Simulation summary

## Sc2TeS2 [Immm]
DFT-HSE06 results
theoretical minimum direct band gap: 2.07 eV

## AgCuZrTe3 [C2/m]
r²SCAN+rVV10 results
theoretical minimum direct band gap: 0.49 eV

## tetragonal Ba2YTaO6
DFT-HSE06 results
theoretical minimum direct band gap: 5.11 eV
calculated density: 7.09 g/cm^3
E_hull (compound itself excluded from the hull): -64 meV/atom
observed: Ba2YTaO6 (Fm-3m): band gap 4.6 eV (powder, diffuse reflectance)

## monoclinic As1 Bi3 S3 [P2_1/m, #11]
DFT-HSE06 results
theoretical minimum direct band gap: 0.70 eV

## orthorhombic radium niobium oxide (RaNb2O6) [C222_1, #20]
DFT-HSE06 results
theoretical minimum direct band gap: 4.47 eV
theoretical band gap with SOC: 4.41 eV

## trigonal In4 S9 Sb2 [P-3c1, #165]
DFT-HSE06 results
theoretical minimum direct band gap: 1.54 eV

## chalcopyrite CdSnP2 [I-42d, #122]
DFT-HSE06 results
theoretical minimum direct band gap: 1.20 eV
observed: band gap 1.17 eV (chalcopyrite, direct, lowest interband transition A)

## monoclinic Ge2 Li1 O6 Sc1 [P2_1/c, #14]
DFT-HSE06 results
theoretical minimum direct band gap: 5.70 eV

## orthorhombic barium yttrium zinc oxide (BaY2ZnO5) [Pnma, #62]
DFT-HSE06 results
theoretical minimum direct band gap: 4.72 eV

## trigonal Ge1 La1 O6 Sb1 [P312, #149]
DFT-HSE06 results
theoretical minimum direct band gap: 5.72 eV

## anticotunnite Rb2S
DFT-HSE06 results
theoretical minimum direct band gap: 3.12 eV

## monoclinic Cd3 I3 P1 [Pm, #6]
r²SCANh results
theoretical minimum direct band gap: 2.35 eV
theoretical band gap with SOC: 2.29 eV
calculated density: 4.86 g/cm^3
E_hull (compound itself excluded from the hull): -7 meV/atom

## rhombohedral rubidium potassium silver phosphide (RbK2Ag3P2) [R-3m, #166]
DFT-HSE06 results
theoretical minimum direct band gap: 1.70 eV

## double perovskite Ba2MgWO6 [Fm-3m]
r²SCAN0 results
theoretical minimum direct band gap: 5.55 eV
calculated density: 7.31 g/cm^3
E_hull (compound itself excluded from the hull): -52 meV/atom

## SrTeO4 [Pbcn]
DFT-HSE06 results
theoretical minimum direct band gap: 4.46 eV
calculated density: 5.02 g/cm^3
E_hull (compound itself excluded from the hull): -130 meV/atom

## chalcopyrite In0.5Ga0.5P
DFT-HSE06 results
theoretical minimum direct band gap: 1.96 eV
theoretical band gap with SOC: 1.93 eV
calculated density: 4.48 g/cm^3
E_hull (compound itself excluded from the hull): 12 meV/atom
observed: In0.5Ga0.5P (alloy, F-43m): band gap 1.98 eV; In0.5Ga0.5P (alloy, F-43m): band gap 1.9 eV (295 K)

## rhombohedral Al1 As1 Ge1 [R3m, #160]
DFT-HSE06 results
theoretical minimum direct band gap: 1.43 eV

## monoclinic vanadium selenide (V2Se3) [C2/m, #12]
DFT-HSE06 results
theoretical minimum direct band gap: 0.35 eV

## hexagonal As1 Na1 O4 Zn1 [P6_3, #173]
r²SCANh results
theoretical minimum direct band gap: 4.68 eV
theoretical band gap with SOC: 4.68 eV
calculated density: 3.97 g/cm^3
E_hull (compound itself excluded from the hull): -34 meV/atom

## trigonal K2 O3 Te1 [P-3, #147]
DFT-HSE06 results
theoretical minimum direct band gap: 5.04 eV
theoretical band gap with SOC: 4.83 eV
calculated density: 3.40 g/cm^3
E_hull (compound itself excluded from the hull): -107 meV/atom

## CuAlTeSe [Cc]
HSEsol results
theoretical minimum direct band gap: 2.21 eV
calculated density: 5.16 g/cm^3
E_hull (compound itself excluded from the hull): 15 meV/atom

## monoclinic silver cadmium gallium telluride (AgCdGaTe3) [Cc, #9]
DFT-HSE06 results
theoretical minimum direct band gap: 1.03 eV

## trigonal Ge1 In1 Te3 [P-31m, #162]
DFT-HSE06 results
theoretical minimum direct band gap: 1.04 eV

## rhombohedral barium zinc oxide (Ba3ZnO4) [R-3c, #167]
DFT-r2SCAN results
theoretical minimum direct band gap: 2.57 eV